First-principles data

DFT (PBE) run on Sc4Zr2TiO12 [R-3] finished: cell volume per atom = 12 Å^3/atom
r2SCAN meta-GGA run on ordered AlSe0.5S0.5, isolated sheet (remark: doubtful) finished: electron effective mass = 0.56 m0
DFT (PBEsol) run on NiAs-type VP [P63/mmc], (10-10) surface, 10.7 Å film finished: mean NN distance = 2.332 Å, slab thickness d between the centres of the outermost atoms = 9.819 Å, min. internuclear distance = 2.285 Å
PET-OMat-S (machine-learned potential) run on ordered NiGe0.5Si0.5 [#4] finished: formation enthalpy = -0.3 eV per atom
PBE+D3(BJ) run on ordered MoS1.5Se0.5 [#164] finished: lattice parameter along the a axis = 3.179 Å, cell length c = 24.45 Å
r2SCAN meta-GGA run on Ga2AlBAs4 (11-20) surface [#156], 5.8 Å thick finished: conduction band minimum below the vacuum level = 4.9 eV
DFT (PBEsol) run on CoTi (110) surface [#221], 4.2 Å thick (remark: doubtful) finished: N(E) within ~0.2 eV of E_F = 0.952 states/eV per atom
PET-MAD-S 1.6+D3(BJ) (machine-learned potential) run on YScN2 [#129] (remark: without LO-TO splitting) finished: highest phonon wavenumber at q = 0 (without LO–TO splitting) = 623 cm⁻¹
DFT (PBE) run on monoclinic Li2ZrO3 [C2/c] finished: lattice parameter along the a axis = 5.454 Å, lattice constant b = 9.076 Å, cell length c = 5.454 Å, crystallographic density D_x = 4.084 g/cm^3, mean NN distance = 2.082 Å, β (conventional cell) = 112.7 degrees [lab value: a = 5.422, b = 9.022, c = 5.419 Å (neutron powder diffraction, on the paper's own axes), density 4150 kg/m³, or 4.15 g/cm³ (298 K, theoretical density)]
r2SCAN+D3(BJ) run on HfSeS [#8], isolated sheet, thickness of 2 layers finished: mean NN distance = 2.574 Å, z_max − z_min of the atomic positions = 9.292 Å, mean layer spacing = 6.113 Å
HSE06@PBE run on β-platinum diiodide [#14] finished: calculated band gap = 1.8 eV
GLLB-SC run on ordered Mg0.5Zn0.5F2 (100) surface [#113], 9.5 Å thick finished: calculated band gap = 8.4 eV